Simulation summary

[RPBE] C11b Hf2Cu, (110) surface plane: ΔE_O (RPBE) = -2.79 eV
[DFT (r2SCAN)] orthorhombic cesium cerium oxide (Cs2CeO3) (Cmc21): ρ_calc = 5.22 g/cm^3, formation energy with respect to competing phases = -37 meV/atom, atomisation energy per atom = 4.83 eV atom⁻¹
[DFT (r2SCAN)] tetragonal strontium nickel oxide (Sr3Ni2O6) (I4/mmm), (001) surface plane: vacuum work function = 3.9 eV
[r2SCAN+rVV10] tetragonal GeTe2 (I-42d), neutral V_Te: total magnetic moment change ΔM upon vacancy formation = 0.00 μB
[r2SCAN0] zircon (ZrSiO4): calculated smallest direct band-gap energy Eg,dir = 8.03 eV, ρ_calc = 4.71 g/cm^3, formation energy with respect to competing phases = -43 meV/atom [lab value: density = 4670 kg/m³, or 4.67 g/cm³ (zircon)]
[HSE06+D3] tetragonal thallium neodymium telluride (TlNdTe4) (P4/nbm) (remark: 4f moments left out): net spin moment = 0.0 μ_B/atom
[a Pourbaix diagram (r2SCAN, with tabulated energies of ions and oxides)] cubic LiMgPtAl intermetallic (F-43m), pH: 7: energy above the Pourbaix hull at pH = 7 and E = 1.23 V = 4.24 eV atom⁻¹, atomic fraction lost to dissolution or gas evolution at pH 7 and 1.23 V (excluding O and H) = 50 %, volume ratio of oxygen-containing solid products to the parent phase at pH 7 and 1.23 V = 1.3
[DFT (r2SCAN)] cubic TcSi15C16 (I-43m) (remark: the magnetic order is undecided): net spin moment = 0.0 μ_B/atom